Crystal, Symmetry, System, Theory, Remark, Result, measured
ordered CuGa₀.₅Al₀.₅O₂, No. 12, -, PBE, doubtful, bulk elastic modulus 158 GPa, -
ZrTa₂WN₄, No. 65, under 3 GPa pressure, WC, -, V/N 11 A^3/atom, -
CaPbTi2O6, Pmm2, -1.5% uniaxial strain along [010], CHGNet 0.3.0 (machine-learned potential), -, elastic strain energy 0.811 meV per atom; applied uniaxial stress (σ > 0 for tension) -1.209 GPa, -
potassium bromide (KBr), No. 221, -, r²SCAN, -, computed lowest direct band-gap energy E_dir 5.044 eV, KBr (Fm-3m): band gap 7.4 eV
GeBi2Se2Te2, Imm2, at 2 GPa, PBEsol, -, computed E_gap 0.0 eV, -
Cu₂Cd₂N, No. 123, under 3 GPa pressure, r²SCAN, -, cell parameter a 3.859 angstrom; c 5.054 angstrom; D_calc 8.073 g cm⁻³; average nearest-neighbor distance ⟨dNN⟩ 2.209 angstrom; shortest Cu–X distance (X in the first shell) 1.929 angstrom; maximum first-shell Cu–neighbour separation r_max 1.929 angstrom, -
ordered Zr₀.₁₂₅Hf₀.₈₇₅Si, No. 65, -, PBEsol, -, formation energy from the elements -0.6 eV per atom, -
GeTeSe4, Cmmm, at 6 GPa, PBEsol, "doubtful: the cells may differ in a second way, such as a distortion that only some of them made, so their differences needn't come from the stated change", DOS near EF (about ±0.2 eV) 0.430 states/eV per atom, -
ordered CdS₀.₅Se₀.₅, No. 123, -, SevenNet-l3i5 (machine-learned potential), -, C44 27.99 GPa, -
TaZrC₂, No. 123, with the lattice vectors of TaNbC₂, PBE, -, product of resistivity and electron mean free path in the ab plane 9.870 10⁻¹⁶ Ω m²; product of resistivity and electron mean free path along the c direction 9.065 10⁻¹⁶ Ω m², -
Sc₆C₅N, No. 12, -, PET-OMat-S (machine-learned potential), -, isotropic shear modulus μ (Hill approximation) 62.01 GPa; E_VRH 166.0 GPa, -
epsilon-tantalum nitride, No. 189, -, PW91, -, formation energy from the elements -1.2 eV per atom, TaN (phase not stated): formation enthalpy -252.3 kJ/mol (298 K)
Hg2Sn2S2TeSe, Pmm2, -, PBE, -, D_calc 7.174 g cm⁻³; average nearest-neighbor distance ⟨dNN⟩ 2.803 angstrom; cell parameter a 4.094 angstrom; cell length b 6.119 angstrom; c 16.80 angstrom; mean bond length between the Hg site and its 6 nearest neighbours 2.979 angstrom, -
InGaTe2, -, sheet, PBE+D3(BJ), doubtful, electron affinity 4.0 eV, -
ordered Zr₀.₅Ti₀.₅O₂, No. 119, (001) in-plane biaxial strain of -3%, MACE-MPA-0+D3(BJ) (machine-learned potential), -, min. optical phonon freq. at Γ (imag. as negative) 34.67 1/cm, -
Ge₂BiSb₃S₈, No. 8, -, vdW-DF2, doubtful: the gap is so narrow that the bands may be inverted, me* 0.74 m_0, -
ordered ZnSe₀.₈Te₀.₂, No. 119, (100) in-plane biaxial strain of +2%, HSE06, -, computed lowest direct band-gap energy E_dir 1.674 eV, -
palladium cobaltate delafossite, -, -, PBEsol, -, V/N 10 A^3/atom, -
Al4SbPS3, P-6m2, at 8 GPa, PBE, -, ΔV/V0 -9.092 %, -
VRh₂Sn, No. 139, (001) in-plane biaxial strain of +1%, r²SCAN, -, strain perpendicular to the (001) plane -1.080 %, -
w-BN, P63mc, -2% uniaxial strain along [11-20], HSE06@PBE, -, computed lowest direct band-gap energy E_dir 9.891 eV, "BN (hexagonal (layered), P63/mmc): smallest direct gap 6.42 eV (film, 300 K, photocurrent excitation spectroscopy)"
SrCd₄S₅, No. 166, under 6 GPa pressure, PBEsol, -, cell parameter a 3.837 angstrom; c 46.15 angstrom; D_calc 5.907 g cm⁻³; average nearest-neighbor distance ⟨dNN⟩ 2.676 angstrom; shortest S–X distance (X in the first shell) 2.646 angstrom; maximum first-shell S–neighbour separation r_max 2.838 angstrom, -
Mg₃CdZn₂O₆, No. 8, "(001) in-plane biaxial strain of +2%, no out-of-plane cell relaxation", PBE0@PBE, -, computed lowest direct band-gap energy E_dir 3.551 eV, -
ordered InGa₀.₅Al₀.₅O₃, No. 187, +1.5% strain applied along the [11-20] axis, LDA, -, cell parameter a 3.257 angstrom; c 11.81 angstrom; D_calc 6.398 g cm⁻³; average nearest-neighbor distance ⟨dNN⟩ 1.941 angstrom; shortest O–X distance (X in the first shell) 1.853 angstrom; maximum first-shell O–neighbour separation r_max 2.168 angstrom, -
InPO₃, No. 160, -, LDA, doubtful: it includes the strain energy of another functional's geometry, formation energy from the elements -1.8 eV per atom, -
GdFeO3-type barium zirconium sulfide, -, "(100) in-plane biaxial strain of +3%, no out-of-plane cell relaxation", PBEsol, doubtful, direction-averaged optical dielectric constant 7.721; static refractive index n(0) averaged over directions 2.779, -
AuCuBrI, No. 156, -, PBE+D3(BJ), -, formation energy from the elements -0.1 eV per atom, -
silicon carbide (SiC), No. 44, -, PBE, -, cell parameter a 3.027 angstrom; cell length b 3.107 angstrom; c 22.79 angstrom; D_calc 3.107 g cm⁻³; average nearest-neighbor distance ⟨dNN⟩ 1.854 angstrom; shortest Si–X distance (X any atom) 1.868 angstrom, "SiC (4H, P63mc): density 3.22 g/cm³ (298 K, from lattice parameters)"
ordered In₀.₄Ga₀.₆As, No. 119, +0.75% strain applied along the [110] axis, MACE-MPA-0 (machine-learned potential), -, min. optical phonon freq. at Γ (imag. as negative) 48.15 1/cm, -
ordered BaS₀.₅Te₀.₅, No. 166, (0001) in-plane biaxial strain of +1.5%, HSE06@PBE, -, computed lowest direct band-gap energy E_dir 2.772 eV, -
CoPt₃GeSi₃, No. 6, under 8 GPa pressure, WC, -, DOS near EF (about ±0.2 eV) 0.282 states/eV per atom, -
CaLaSn₆, No. 123, (110) in-plane biaxial strain of +2%, PET-OMAD-S (machine-learned potential), -, V/N 27 A^3/atom, -